Calculated properties

| crystal | space group | observed | theory | average volume per atom [Å³/atom] |
|---|---|---|---|---|
| copper(I) orthovanadate | No. 121 | - | r2SCAN+U | 12 |
| vuorelainenite (MnV2O4) | - | volume 11.04 Å³/atom (diffraction) | r²SCAN | 11 |